C12H16NiO2S8 (P-1): theory against experiment

Volume
- calculated, rVV10: 12.05 Å³/atom
- calculated, DFT (LDA): 11.04 Å³/atom
- calculated, r²SCAN+D3(BJ): 12.04 Å³/atom
- calculated, PET-MAD-S 1.6+D3(BJ) (machine-learned potential): 12.05 Å³/atom
- calculated, HSE06+D3(BJ): 11.95 Å³/atom
- calculated, r²SCAN+rVV10: 11.95 Å³/atom
- experiment: 12.35 Å³/atom (150 K, diffraction)